We ran r2SCAN meta-GGA on Be3FeV2 (P6_3/mmc, #194) (no spin) and found that its volume per atom is 10 Å3/atom.
We ran r2SCAN meta-GGA on Rb3AgC2N2 (P-3m1, #164) and found that its volume per atom is 26 Å3/atom.
We ran r²SCAN+U on NiCuF6 (P-1, #2) and found that its volume per atom is 11 Å3/atom.
When SrGeP2 (I-42d) is calculated with r²SCAN+rVV10, the volume per atom is 24 Å3/atom.
When OsCaCs2O6 (Fm-3m, #225) is calculated with DFT (PBE), the volume per atom is 16 Å3/atom.
When WMn7O12 (Im-3, #204) is calculated with r2SCAN meta-GGA, the volume per atom is 10 Å3/atom.
We ran r2SCAN meta-GGA on MnLaBaO4 (P4/mmm, #123) and found that its volume per atom is 15 Å3/atom.
When Cs2O (P-62m) is calculated with DFT (PBE), the volume per atom is 33 Å3/atom. In experiments on Cs2O (R-3m), the volume is 33.10 Å³/atom (diffraction).
When K2CoVF6 (I4/mmm) is calculated with r²SCAN+rVV10, the volume per atom is 13 Å3/atom.
When PdCdO2 (Pmna, #53) is calculated with r²SCANh, the volume per atom is 14 Å3/atom.
When Al2PtSrAs (I4mm, #107) is calculated with r2SCAN meta-GGA, the volume per atom is 21 Å3/atom.
We ran r2SCAN meta-GGA on Cu4AsTe3 (Pmm2, #25) and found that its volume per atom is 22 Å3/atom.
When Zn3LaAs3 (P6_3/mmc, #194) is calculated with DFT (PBE), the volume per atom is 23 Å3/atom. In the lab, Zn3LaAs3 (Pnma) shows a volume of 21.41 Å³/atom (296 K, diffraction).
When Ga3Pt4Rh (Pbam, #55) is calculated with DFT (PBE), the volume per atom is 15 Å3/atom.
When Tl2TeBr6 (I4/m) is calculated with rev-vdW-DF2, the volume per atom is 33 Å3/atom. Experiment gives Tl2TeBr6 (P4/mnc) a volume of 33.10 Å³/atom (diffraction).
When Al3LuLa2 (P6_3/mmc, #194) is calculated with r2SCAN meta-GGA, the volume per atom is 25 Å3/atom.
When NiCoGe2 (P2_1/m, #11) is calculated with r2SCAN meta-GGA, the volume per atom is 13 Å3/atom.
When UAsTe (I4/mmm, #139) is calculated with DFT (PBE), the volume per atom is 25 Å3/atom. Measurements on UAsTe (I4/mmm) find a volume of 24.74 Å³/atom (diffraction).
We ran r²SCAN+rVV10 on MnBO3 (R-3, #148) and found that its volume per atom is 9 Å3/atom.
When BaIr4P12 (Im-3) is calculated with DFT (PBE), the volume per atom is 16 Å3/atom.
We ran r2SCAN meta-GGA on ReSiB (I4mm, #107) and found that its volume per atom is 11 Å3/atom.
When HfSiP2N6 (C2/c, #15) is calculated with r2SCAN meta-GGA, the volume per atom is 9 Å3/atom.
We ran r2SCAN meta-GGA on YTlSe4 (P4/nbm, #125) and found that its volume per atom is 27 Å3/atom.
When Be3Ta2Sb (P6_3/mmc, #194) is calculated with r2SCAN meta-GGA, the volume per atom is 13 Å3/atom.
We ran r²SCAN+rVV10 on TaPbSe2 (P-6m2, #187) and found that its volume per atom is 24 Å3/atom. In experiments on TaPbSe2 (P-6m2), the volume is 23.96 Å³/atom (diffraction).
When SnMn2LiN (P4/mmm, #123) is calculated with DFT (PBE), the volume per atom is 13 Å3/atom.
When MoFeBa2O6 (P6_3mc, #186) is calculated with r2SCAN meta-GGA, the volume per atom is 14 Å3/atom. In the lab, MoFeBa2O6 (Fm-3m) shows a volume of 13.13 Å³/atom (diffraction).
We ran r2SCAN meta-GGA on WO3 (P6) and found that its volume per atom is 20 Å3/atom. In the lab, WO3 (P21/c) shows a volume of 13.24 Å³/atom (diffraction).
When Zr2CaKF11 (P-1, #2) is calculated with r2SCAN meta-GGA, the volume per atom is 17 Å3/atom.
When NS2F6B (Imm2, #44) is calculated with r²SCAN+D4, the volume per atom is 15 Å3/atom.
When SnCs3F5 (Pc, #7) is calculated with r²SCAN+rVV10, the volume per atom is 24 Å3/atom.
When AuRbF2 (R-3m, #166) is calculated with r2SCAN meta-GGA, the volume per atom is 26 Å3/atom.